Calculated properties

crystal & symmetry & system & theory & remark & result & experiment \\
\hline
NbWS$_2$Te$_2$ & - & isolated sheet, isotropic in-plane strain of +0.5% & rVV10 & doubtful & work function 4.92 eV & - \\
MgCuO2 & P-6m2 & - & LDA & - & calculated band gap 0.00 eV & - \\
La$_2$ScAlO$_6$ & C2/m & +3% biaxial strain parallel to (100) & PBEsol & - & calculated smallest direct gap 3.712 eV & - \\
ordered Sn$_{0.875}$Si$_{0.125}$ & P3m1 & -1.5% biaxial strain parallel to (0001) & r2SCAN & - & strain normal to the (0001) plane 0.654 % & - \\
TiS$_2$ & P$\bar{3}$m1 & +3% biaxial strain parallel to (0001) & LDA & - & volume 18.1 Å³/atom & unstrained TiS2 (P-3m1): volume 18.96 Å³/atom (diffraction) \\
NiPt & I41/amd & - & PBE & - & Drude plasma energy (along c) 4.664 eV; resistivity times mean free path, ρλ (mean over directions) 7.398 10⁻¹⁶ Ω m²; resistivity times mean free path, ρλ (in the basal plane) 6.768 10⁻¹⁶ Ω m²; resistivity times mean free path, ρλ (along c) 9.088 10⁻¹⁶ Ω m² & - \\
SrLaCuO$_4$ & I4mm & - & LDA & - & density 6.745 g/cm³; mean distance to the nearest neighbour 2.067 Å; lattice constant a 3.783 Å; lattice constant c 12.18 Å; mean distance from the La site to its 9 nearest neighbours 2.569 Å & - \\
TaVS$_5$ & I4mm & at p = 4 GPa & rSCAN & - & density of states within about 0.2 eV of the Fermi level 0.491 states/eV per atom & - \\
ordered Cd$_{0.5}$Zn$_{0.5}$F$_2$ & Cmmm & - & HSE06@PBE & - & calculated smallest direct gap 5.332 eV & - \\
ordered Fe$_3$Ge$_{0.5}$Si$_{0.5}$ & P4/mmm & - & PET-OMat-S (machine-learned potential) & - & shear modulus (Hill average) 68.19 GPa; Young's modulus (Hill average) 179.6 GPa; elastic constant C11 211.3 GPa; elastic constant C12 135.0 GPa; elastic constant C13 142.6 GPa; elastic constant C33 211.0 GPa & - \\
ordered Mg$_{0.75}$Hg$_{0.25}$ & Pm$\bar{3}$m & - & PBEsol & - & elastic constant C44 26.01 GPa; Poisson's ratio (Hill average) 0.321; longitudinal speed of sound in a polycrystal 3.625 km/s; transverse speed of sound in a polycrystal 1.861 km/s; elastic Debye temperature 226.1 K & - \\
ordered InSe$_{0.75}$S$_{0.25}$ & P3m1 & - & PET-OMat-S+D3(BJ) (machine-learned potential) & - & bulk modulus 27 GPa & - \\
ordered Hg$_{0.75}$Zn$_{0.25}$S$_{0.75}$Se$_{0.25}$ & Pm & - & Stillinger-Weber (force field) & - & lowest optical phonon at the zone centre (negative if imaginary) 56.36 cm⁻¹ & - \\
wurtzite BP & P6$_3$mc & - & r2SCAN & - & lattice constant a 3.188 Å; lattice constant c 5.290 Å; density 2.981 g/cm³; mean distance to the nearest neighbour 1.957 Å; shortest distance from P to its first shell of neighbours 1.957 Å; longest distance from P to its first shell of neighbours 1.979 Å & BP (sphalerite, F-43m): density 2.97 g/cm³ (theoretical (X-ray) density) \\
CoNiI$_4$ & C2/m & - & rev-vdW-DF2 & - & volume 27.7 Å³/atom & - \\
GaAlO$_3$ & R3c & - & PBE & - & lattice constant a 4.939 Å; lattice constant c 13.35 Å; density 5.112 g/cm³; mean distance to the nearest neighbour 1.902 Å; shortest distance from O to its first shell of neighbours 1.894 Å; longest distance from O to its first shell of neighbours 2.118 Å & - \\
ordered In$_{0.25}$Ga$_{0.5}$Al$_{0.25}$P & Amm2 & -1% biaxial strain parallel to (100) & GFN1-xTB (tight binding) & - & energy relative to the unstrained cell 1.949 meV/atom; mean in-plane stress, positive in tension -1.377 GPa & - \\
LiMnPO$_4$ & P$\bar{4}$2c & - & LAK & - & magnetic moment 0.71 μB/atom & - \\
SrSn$_6$N$_8$ & Imm2 & - & PBEsol & - & volume 18.4 Å³/atom & - \\
NdZn$_2$Si$_2$ & I4/mmm & at p = 4 GPa & SevenNet-l3i5 (machine-learned potential) & - & volume 17.6 Å³/atom & - \\
ordered Zr$_{0.5}$Hf$_{0.5}$N & P$\bar{6}$m2 & - & PET-OMat-S (machine-learned potential) & - & formation energy -1.77 eV/atom & - \\
MgCo$_6$Ge$_6$ & P6/mmm & uniaxial strain ∥ [11$\bar{2}$0]: +2.4% & r2SCAN & - & density of states within about 0.4 eV of the Fermi level 0.469 states/eV per atom; energy relative to the unstrained cell 5.629 meV/atom; uniaxial stress, positive in tension 5.953 GPa & - \\
NaMg$_{14}$Ta & P$\bar{6}$m2 & - & SCAN & - & formation energy 0.14 eV/atom & - \\
ordered Ge$_{1.5}$Si$_{1.5}$N$_4$ & R3 & - & MACE-MPA-0+D3(BJ) (machine-learned potential) & - & shear modulus (Hill average) 119.0 GPa; Young's modulus (Hill average) 303.2 GPa; elastic constant C11 410.1 GPa; elastic constant C12 145.1 GPa; elastic constant C13 116.0 GPa; elastic constant C33 444.1 GPa & - \\